We ran PBEsol, harmonic, on the crystal relaxed again in that on delafossite CuLaO2 [R-3m] (remark: without LO-TO splitting) and found that its highest Γ-point phonon frequency is 649 cm⁻¹. When it is measured, the highest zone-centre phonon is 652 cm⁻¹ (3-layer polytype, powder, Raman).
When rocksalt LiBr [Fm-3m] is calculated with HSEsol (remark: without LO-TO splitting), the highest Γ-point phonon frequency is 172 cm⁻¹. Measurements on LiBr (Fm-3m) find a highest zone-centre phonon of 171 cm⁻¹ (film, 295 K, far-infrared transmission minimum).
When CrSc3O6 [R-3] is calculated with hybrid DFT (HSE06) (remark: without LO-TO splitting), the highest Γ-point phonon frequency is 709 cm⁻¹.
When portlandite CaO2H2 is calculated with BEEF-vdW (remark: without LO-TO splitting), the highest Γ-point phonon frequency is 3779 cm⁻¹. Experiment gives it a highest zone-centre phonon of 3645 cm⁻¹ (brucite type, powder, infrared spectroscopy).
When zinc-blende AlP [F-43m] is calculated with DFT (PBEsol) (remark: without LO-TO splitting), the highest Γ-point phonon frequency is 434 cm⁻¹. Experimentally, it has a zone-centre TO phonon of 54.5 meV (zincblende).
When C [Fd-3m] is calculated with HSEsol (remark: without LO-TO splitting), the highest Γ-point phonon frequency is 1382 cm⁻¹. Measurements on it find a highest zone-centre phonon of 1332 cm⁻¹ (diamond, single crystal, T2g, Raman).
We ran r²SCAN+rVV10 on Al2MgO4 spinel [Fd-3m] (remark: without LO-TO splitting) and found that its highest Γ-point phonon frequency is 773 cm⁻¹. When Al2MgO4 (Fd-3m) is measured, the highest zone-centre phonon is 768 cm⁻¹ (cubic spinel, single crystal, confocal Raman).
When β-CrK2O4 is calculated with DFT-LDA (remark: without LO-TO splitting), the highest Γ-point phonon frequency is 987 cm⁻¹.